First-principles data

formula & symmetry & case & measured & theory & remark & result \\
\hline
trigonal InAuSe₂ & No. 156 & - & - & MACE-MPA-0 (machine-learned potential) & - & Voigt–Reuss–Hill shear modulus 4.35 GPa; E_VRH 12.41 GPa; second-order elastic constant C11 65.41 GPa; second-order elastic constant C12 51.43 GPa; second-order elastic constant C13 11.56 GPa; second-order elastic constant C33 27.60 GPa \\
trigonal VTi₂S₂Se₄ & No. 156 & +1.5% uniaxial deformation along [11̄00] & - & PBE+D3(BJ) & - & total magnetic moment per atom 0.11 μB per atom \\
TiVO4 & I-4m2 & +2.25% shear strain between [110] and [001] & - & r2SCAN & - & total magnetic moment per atom 0.17 μB per atom \\
HfTe₂ & - & two-dimensional crystal & - & WC & - & mean density of states in a window of roughly ±0.2 eV centred on E_F 0.298 states/eV per atom \\
orthorhombic Cu₃Ge & - & +3.6% shear, axes [001] and [100] & - & PBEsol & - & calculated bandgap 0.00 eV \\
hexagonal MoWSe₄ & No. 187 & (0001)-plane biaxial strain: +1.6% & Mo0.5W0.5Se2 (monolayer, P63/mmc): optical gap = 1.65 eV (monolayer, 12 K, photoluminescence) & TASK & - & calculated bandgap 0.92 eV \\
hexagonal GaY₂P₃ & No. 187 & - & - & LDA & - & density 4.673 g/cm^3; mean nearest-neighbour (NN) spacing 2.697 Å; a-axis length 3.798 Å; cell parameter along the c axis 9.684 Å; average Y-site bond length (8 nearest neighbors) 2.901 Å \\
tetragonal AgNi₃N & No. 123 & in the unit cell of Mn₃AgN & - & PBEsol & - & mean nearest-neighbour (NN) spacing 2.084 Å; average Ni-site bond length (2 nearest neighbors) 1.935 Å \\
W₂S₃Se & - & two-dimensional crystal, both in-plane lattice constants changed by +1% & - & PBE & doubtful & ionization potential (IP) 5.75 eV \\
monoclinic CrAgF₄ & No. 13 & - & - & r2SCAN & - & total magnetic moment per atom 0.50 μB per atom \\
tetragonal Nb₂ZrHfO₈ & No. 115 & - & - & PBE & - & a-axis length 3.586 Å; cell parameter along the c axis 10.32 Å; density 7.301 g/cm^3; mean nearest-neighbour (NN) spacing 2.055 Å; shortest Zr nearest-neighbour distance 2.073 Å; longest Zr bond length in the first coordination shell 2.073 Å \\
trigonal TaZrCN & No. 156 & -1.5% equibiaxial strain in (0001), other strain components zero & - & PBE & - & mean density of states in a window of roughly ±0.2 eV centred on E_F 0.225 states/eV per atom; mean Fermi speed 5.436 10⁵ m/s; strain energy 11.85 meV per atom; mean biaxial stress (tension positive) -10.85 GPa \\
hexagonal CrTe & - & (0001)-plane biaxial strain: -1% & unstrained CrTe (P63/mmc): saturation moment per atom = 1.065 μB (10 K, magnetisation against field) & PBEsol & not the ground state & total magnetic moment per atom 0.00 μB per atom \\
SrPbZr2O6 & Amm2 & - & - & PBEsol & - & volume 14.0 Å³/atom \\
tetragonal Os₄GdB₄ & No. 86 & - & - & PBE+U & - & largest atomic spin magnetic moment 6.880 Bohr magnetons \\
monoclinic Ta₂LuScO₈ & No. 3 & -1.5% uniaxial deformation along [001] & - & PBE & - & longest O bond length in the first coordination shell 2.308 Å; avg. transverse strain ε_T 0.476 % \\